Computed values

Within DD-PBE0, LuGa2N3 (Imm2) is found to have a calculated minimum direct band gap of 3.390 eV.
the barium lanthanum tantalum oxide Ba₂LaTaO₆ (C2/m) (2.5 GPa) was studied in ωB97X, where its calculated minimum direct band gap equals 10.39 eV.
Within RS-DDH, ZnAl₂SeTe₃ (P1) (-2.25% strain applied along the [001] axis) is found to have a calculated minimum direct band gap of 2.543 eV.
the strontium phosphide SrP₃ (C2/m) was studied in sX-LDA, where its calculated minimum direct band gap equals 1.158 eV.
Within r2SCAN, the cesium lanthanum telluride CsLaTe₂ (R3m) (-1.2% strain applied along the [112̄0] axis) is found to have a calculated minimum direct band gap of 2.425 eV.
Ag₃SiF₇ (Cm) ((100) biaxial strain, ε = +4.5%) was studied in DD-r²SCANH+SOC, where its calculated minimum direct band gap equals 5.544 eV.
the scandium indium aluminum nitride Sc₂In₂AlN₅ (R3̄m) (4.5 GPa) was studied in optB88-vdW, where its calculated minimum direct band gap equals 1.774 eV.
lanthanum sulfide bromide (P4/nmm) was studied in rVV10, where its calculated minimum direct band gap equals 2.857 eV.
Al₂PAs (P3m1) (1 GPa) was studied in DD-PBE0, where its calculated minimum direct band gap equals 2.643 eV.
wurtzite boron arsenide (P6₃mc) (-1.5% strain applied along the [0001] axis) was studied in PBEsol, where its calculated minimum direct band gap equals 1.978 eV. When unstrained BAs (F-43m) is measured, the smallest direct gap is 4.12 eV (298 K, ellipsometry).
Within evGW0@r²SCAN, the yttrium indium nitride Y₅InN₆ (P2/m) ((010) biaxial strain, ε = +2.4%) is found to have a calculated minimum direct band gap of 1.181 eV.
Within ωB97X, the cesium potassium magnesium arsenide CsKMg₂As₂ (P4mm) is found to have a calculated minimum direct band gap of 5.698 eV.
the rubidium potassium lanthanum chloride RbK₂LaCl₆ (R3) (+3% strain applied along the [0001] axis) was studied in r²SCANh, where its calculated minimum direct band gap equals 6.714 eV.
Zn₇S₃SeTe₃ (R3m) was studied in HSE06, where its calculated minimum direct band gap equals 1.231 eV and its hole effective mass m_h* harmonically averaged over directions equals 0.321 m₀.
B₄NP₂As (R3m) was studied in HSE06, where its calculated minimum direct band gap equals 0.888 eV and its hole effective mass m_h* harmonically averaged over directions equals 0.293 m₀.
CuNCO (P2₁/m) was studied in DSH, where its calculated minimum direct band gap equals 5.921 eV.
SrCa3Sn2O8 (Pm) was studied in MS0, where its calculated minimum direct band gap equals 3.329 eV.
Within HSE12s, zinc-blende GaN (F-43m) (+2.4% biaxial strain in the (110) plane, other dimensions held) is found to have a calculated minimum direct band gap of 2.758 eV. In experiments on unstrained GaN (zincblende, F-43m), the band gap is 3.3 eV (0 K, direct).
Within DD-r²SCANH, the potassium lithium fluoride KLiF₂ (R3̄m) is found to have a calculated minimum direct band gap of 11.88 eV.
Within DD-r²SCANH, CdZnTe2 (R3m) (+2.25% shear strain between [1-100] and [0001]) is found to have a calculated minimum direct band gap of 1.753 eV.
Within evGW0@r²SCAN, Na₂SrSbF (P4/mmm) is found to have a calculated minimum direct band gap of 2.280 eV.
Within rev-vdW-DF2, Ba₅Se₄Te (Immm) is found to have a calculated minimum direct band gap of 1.938 eV.
stannous bromide (C2/m) (6 GPa) was studied in HSE06, where its calculated minimum direct band gap equals 2.163 eV. In experiments on SnBr2 (Pnma) at ambient pressure, the band gap is 3.4 eV (powder, 300 K, diffuse reflectance).
Within LDA, the barium calcium zinc arsenide BaCaZnAs₂ (Cmc2₁) is found to have a calculated minimum direct band gap of 0.587 eV.
Within HSEsol, the indium gallium phosphide InGa₄P₅ (I4̄m2) (lattice fixed to that of InGa₄As₅) is found to have a calculated minimum direct band gap of 1.355 eV.
BaCaSe2 (P63/mmc) (on the lattice of BaCaS2) was studied in mBJ, where its calculated minimum direct band gap equals 3.192 eV.
Within DD-RSH-CAM, tetragonal PbTiO3 (P4mm) is found to have a calculated minimum direct band gap of 4.482 eV.
the lanthanum tungsten oxide La₆WO₁₂ (R3̄) was studied in HSE06, where its calculated minimum direct band gap equals 4.753 eV.
KHCl₂ (R3̄m) was studied in DD-r²SCANH+SOC, where its calculated minimum direct band gap equals 9.214 eV.
In₂Ga₂BAs₅ (I4̄m2) (+1.5% strain applied along the [110] axis) was studied in HSE06, where its calculated minimum direct band gap equals 0.533 eV.
the copper indium scandium oxide Cu₂InScO₄ (P2/m) was studied in DD-PBE0, where its calculated minimum direct band gap equals 3.088 eV.
the cesium lithium selenide CsLiSe (P6̄m2) was studied in DD-PBE0, where its calculated minimum direct band gap equals 3.522 eV.